{"formula": "LaRhGe3", "sg": "I4mm", "xc": "PBEsol", "electronic density of states near the Fermi level (within about 0.2 eV) [states/eV per atom]": 0.315, "isotropically averaged Drude plasma energy [eV]": 3.919, "Drude ħω_p (ab-plane component) [eV]": 3.910, "free-carrier plasma energy in the c direction [eV]": 3.938, "orientation-averaged ρλ product [10⁻¹⁶ Ω m²]": 19.69, "in-plane ρλ product [10⁻¹⁶ Ω m²]": 20.17}
{"formula": "Ga1 In1 P1 Sb1", "sg": "R3m", "case": "strained +4.5% in shear between [0001] and [1-100]", "xc": "SevenNet-l3i5 (machine-learned potential)", "elastic strain energy [meV atom⁻¹]": 3.460, "tangential stress [GPa]": 0.867}
{"formula": "Mo1 N5 Ta2 W2", "sg": "P3m1", "case": "+2.4% biaxial strain in (0001), no Poisson relaxation", "xc": "PBEsol", "⟨d_NN⟩ [Å]": 2.208, "shortest W–neighbor distance in the first coordination shell [Å]": 2.177, "maximum first-shell W–neighbour separation r_max [Å]": 2.234}
{"formula": "Ag1 Mo1", "sg": "Pm-3m", "xc": "PW91", "electronic density of states near the Fermi level (within about 0.2 eV) [states/eV per atom]": 1.330}
{"formula": "rock-salt tin telluride", "sg": "Fm-3m", "xc": "SCAN", "atomic volume [Å³ per atom]": 31.7, "experiment": "volume 31.55 Å³/atom (diffraction)"}
{"formula": "Sr2TiSnO6", "sg": "I4/m", "case": "+0.8% uniaxial strain along [100]", "xc": "PBEsol", "remark": "without LO-TO splitting", "ω_max(Γ) [cm⁻¹]": 783}
{"formula": "Rh6AgNi", "sg": "P-6m2", "xc": "vdW-DF-C09", "electronic density of states near the Fermi level (within about 0.2 eV) [states/eV per atom]": 1.758, "spin polarization near E_F [%]": -21.04, "maximum site-projected spin moment [μB]": 0.828}
{"formula": "indium phosphide", "case": "strained +1.2% in shear between [110] and [001]", "xc": "Vashishta (force field)", "elastic strain energy [meV atom⁻¹]": 0.421, "tangential stress [GPa]": 0.445}
{"formula": "C1 K4 Se1 Zn1", "sg": "R3m", "case": "under biaxial strain of -3% in the (0001) plane", "xc": "PBE", "atomic volume [Å³ per atom]": 30.6}
{"formula": "Al8 Mn4 Nd1", "sg": "I4/mmm", "xc": "PBE", "formation enthalpy [eV atom⁻¹]": -0.33}
{"formula": "rhombohedral Sb", "sg": "R-3m", "case": "+2.4% uniaxial strain along [0001], other dimensions held", "xc": "PBE", "remark": "doubtful: the k-mesh, or the interpolation on it, may be too coarse", "electronic density of states near the Fermi level (within about 0.2 eV) [states/eV per atom]": 0.071}
{"formula": "Al4 S1 Se2 Te1", "sg": "R3m", "xc": "LDA", "bulk modulus K [GPa]": 31}
{"formula": "ferroelectric LiNbO3", "sg": "R3c", "xc": "vdW-DF", "elastic stiffness c44 [GPa]": 37.57, "ν_H": 0.291, "polycrystalline longitudinal elastic wave velocity v_l [km s⁻¹]": 6.140, "shear sound speed (polycrystalline) [km s⁻¹]": 3.333, "Debye temperature (elastic) [K]": 493.8, "experiment": "C44 60.1 GPa (trigonal, single crystal, 293 K, ultrasonic), Poisson's ratio 0.25, longitudinal speed of sound 6570 m/s, transverse speed of sound 3.777 km/s (trigonal, single crystal, 293 K, Hill average of single-crystal constants, adiabatic, resonance), Debye temperature 560 K (calorimetric, approximate; same value from elastic constants)"}
{"formula": "C1 Ge1 O6 Pb1", "sg": "P2", "case": "at 7.5 GPa", "xc": "HSE06", "calculated direct band gap [eV]": 2.369}
{"formula": "Ga4 S3 Se5 Tl4", "sg": "P3m1", "case": "under biaxial strain of -1% in the (0001) plane", "xc": "PBE0", "calculated bandgap [eV]": 1.45}
{"formula": "Ge1 O4 Si1", "sg": "P2", "case": "uniaxial [001] strain of -1%", "xc": "PET-OMAD-S (machine-learned potential)", "elastic strain energy [meV atom⁻¹]": 0.211, "uniaxial stress (+ tensile, − compressive) [GPa]": -0.537}
{"formula": "CuPt-ordered GaAlAs₂", "sg": "R3m", "case": "uniaxial [0001] strain of +1.5%", "xc": "PBEsol", "atomic volume [Å³ per atom]": 23.2}
{"formula": "Lu3 Mn2 O7", "sg": "I4/mmm", "xc": "PBE+U", "formation enthalpy [eV atom⁻¹]": -2.86}
{"formula": "N7 Sc4 Y3", "sg": "Cm", "xc": "PET-OMAD-S (machine-learned potential)", "isotropic shear modulus μ (Hill approximation) [GPa]": 135.7, "VRH Young's modulus [GPa]": 324.4, "energy per atom referenced to the C2/m-ordered phase with 48% unlike pairs [meV atom⁻¹]": 2.852, "ν_H": 0.195, "polycrystalline longitudinal elastic wave velocity v_l [km s⁻¹]": 8.332, "shear sound speed (polycrystalline) [km s⁻¹]": 5.128}
{"formula": "tungsten disulfide", "case": "isolated sheet", "xc": "PBE", "calculated direct band gap [eV]": 1.812}
{"formula": "Au5 Cl4 H1", "sg": "I4/mmm", "case": "at 4.5 GPa", "xc": "r²SCAN+D3(BJ)", "unit-cell edge length a [Å]": 9.936, "c lattice constant [Å]": 4.129, "calculated density [g cm⁻³]": 9.188, "⟨d_NN⟩ [Å]": 2.165, "shortest Cl–neighbor distance in the first coordination shell [Å]": 2.408, "maximum first-shell Cl–neighbour separation r_max [Å]": 2.408}
{"formula": "Pt3Se4Te2", "sg": "C2/m", "case": "at 1.5 GPa", "xc": "HSE06", "calculated bandgap [eV]": 0.00}
{"formula": "As1 B2 Sb1", "sg": "P-4m2", "case": "at the lattice parameters of B₂SbP", "xc": "r²SCAN", "calculated direct band gap [eV]": 0.959}
{"formula": "titanium nitride", "case": "uniaxial [001] strain of -2%", "xc": "GFN1-xTB (tight binding)", "atomic volume [Å³ per atom]": 9.1, "experiment": "unstrained TiN (Fm-3m): volume 9.51 Å³/atom (diffraction)"}